Calculated properties

| compound | symmetry | system | functional | remark | result | lab value |
|---|---|---|---|---|---|---|
| ordered Cd0.5Hg0.5S0.5Te0.5 | Pmm2, no. 25 | - | DFT-PBEsol | - | ΔEf -0.29 eV atom⁻¹ | - |
| hcp Sc | P6_3/mmc, no. 194 | under biaxial strain of +2.25% in the (10-10) plane, other dimensions fixed | DFT-r2SCAN | - | mean NN distance 3.287 angstrom; distance from scandium to the closest atom in its first coordination shell 3.287 angstrom; distance from scandium to the furthest atom in its first coordination sphere 3.404 angstrom | - |
| ordered ScIn0.5Ga0.5O3 | R3, no. 146 | uniaxial ε_[1-100] = +3%, ε⊥ = 0 | DFT-PBEsol | without LO-TO splitting | highest Γ-point phonon frequency 605 cm-1 | - |
| MoPtSi | F-43m | - | MACE-MPA-0 (machine-learned potential) | - | B0 213 GPa | - |
| NiCo2PtSi8 | R3m, no. 160 | - | DFT-PBE | - | mean atomic volume 13.8 Å³ per atom | - |
| MnSnN2 | P3m1 | - | DFT (LDA) | - | density of states within about 0.2 eV of the Fermi energy 0.597 states/eV per atom; average Fermi velocity 3.034 10⁵ m/s; spin polarisation in the vicinity of the Fermi level -19.71 %; largest single-site spin moment (m_max) 1.691 Bohr magnetons | - |
| Sn2CO | R-3m, no. 166 | - | SevenNet-l3i5 (machine-learned potential) | - | B0 111 GPa | - |
| MgCd2HgS4 | Cm | - | DFT-PBEsol | - | ΔEf -0.73 eV atom⁻¹ | - |
| Ga4PAs3 | I-42m | - | DFT-PBE | - | calculated band gap 0.50 eV | Ga4PAs3 (alloy, F-43m): band gap = 1.72 eV (film, photoluminescence) |
| ordered GeS0.5Se0.5 | P2_1/m, no. 11 | -1.6% [100] uniaxial strain | PW91 | - | me* 0.24 m₀ | - |
| HgCu2SiTe4 | Ama2, no. 40 | - | DFT-PBEsol | - | ΔEf -0.06 eV atom⁻¹ | - |
| ordered PdGe0.5Si0.5 | Pmn2_1, no. 31 | - | PET-OMat-S (machine-learned potential) | - | frequency of the lowest Γ-point optical mode (negative values denote imaginary frequencies) 82.82 cm-1 | - |
| alpha-Cr | - | - | DFT-PBEsol | doubtful | mean atomic volume 11.2 Å³ per atom | volume = 11.99 Å³/atom (diffraction) |
| SnSe2 | - | 2D sheet, +2% in-plane biaxial strain | DFT-PBE | without LO-TO splitting | highest Γ-point phonon frequency 240 cm-1 | - |
| delafossite TaCuN2 | - | - | DFT-r2SCAN | doubtful | me* 0.35 m₀ | - |
| ordered GaP0.5As0.5 | Cm, no. 8 | - | DFT-PBEsol | - | mean atomic volume 21.5 Å³ per atom | - |
| Sn2PtTe3S2Se | P3m1 | - | PBE+D3(BJ) | - | electronic DOS g(EF) 0.321 states/eV per atom | - |
| Al4GaYN6 | Cm, no. 8 | - | DFT-PBE | doubtful: it includes the strain energy of another functional's geometry | ΔEf -1.30 eV atom⁻¹ | - |
| Sc2InN3 | P-3m1 | +1% uniaxial strain along [0001] | DFT-r2SCAN | - | harmonic mean of the directional hole effective masses 0.420 m₀; strain-induced change in total energy 1.340 meV per atom; σ (uniaxial, tension positive) 3.664 GPa | - |
| PbZnSSe | Pmm2 | - | DFT-PBEsol | - | length of lattice vector a 4.081 angstrom; b lattice parameter 5.491 angstrom; c-axis length 4.450 angstrom; volumetric mass density 6.388 g/cc; mean NN distance 2.555 angstrom | - |
| GaScIn2O6 | R3, no. 146 | uniaxial ε_[11-20] = -2.4%, ε⊥ = 0 | DFT-PBE | - | calculated band gap 2.38 eV | - |
| alpha-CrSr2O4 | - | - | DFT-PBEsol | - | mean atomic volume 12.6 Å³ per atom | CrSr2O4 (Pna21): volume = 14.80 Å³/atom (diffraction) |
| Mg2CdO3 | Immm | - | optB88-vdW | - | me* 0.25 m₀ | - |
| Ga2Al2SiO8 | C2/m, no. 12 | -0.8% [100] uniaxial strain | DFT-PBEsol | - | length of lattice vector a 11.90 angstrom; b lattice parameter 2.899 angstrom; c-axis length 9.188 angstrom; volumetric mass density 4.510 g/cc; mean NN distance 1.815 angstrom; distance from aluminum to the closest atom in its first coordination shell 1.861 angstrom | - |
| NiAs-type MoN | P6_3/mmc, no. 194 | (11-20) biaxial strain, ε = -1.6% | DFT-PBEsol | - | relative change in the (11-20) interplanar spacing 1.349 % | - |
| ordered FeSe0.25Te0.75 | P4mm, no. 99 | - | vdW-DF-cx | - | magnetization M 1.07 μ_B/atom | - |
| Y3Sc2InN6 | Cm | - | DFT-r2SCAN | - | calculated band gap 1.05 eV | - |
| Sn2Ag3Li3 | Pmm2, no. 25 | (001) biaxial strain, ε = +1% | PET-OMAD-S (machine-learned potential) | - | strain-induced change in total energy 1.454 meV per atom; ⟨σ∥⟩ (tension positive) 1.195 GPa | - |
| MoSiC2 | P3m1, no. 156 | (0001) biaxial strain, ε = -1.5% | DFT-PBE | - | density of states within about 0.2 eV of the Fermi energy 0.427 states/eV per atom; strain-induced change in total energy 6.550 meV per atom; ⟨σ∥⟩ (tension positive) -6.131 GPa | - |
| 1T-TiSSe | - | - | rev-vdW-DF2 | - | B0 38 GPa | - |
| ordered Ba0.5Sr0.5TiO3 | P4/mmm, no. 123 | - | DFT-HSE06 | - | calculated band gap 3.21 eV | Ba0.5Sr0.5TiO3 (alloy, Pm-3m): optical gap = 3.05 eV (film, spin-coated at 5500 rpm on Si(100), annealed 850 C, reflectance Tauc plot) |
| ordered InP0.625Sb0.375 | Pm, no. 6 | - | DFT-PBE | - | mean atomic volume 30.0 Å³ per atom | - |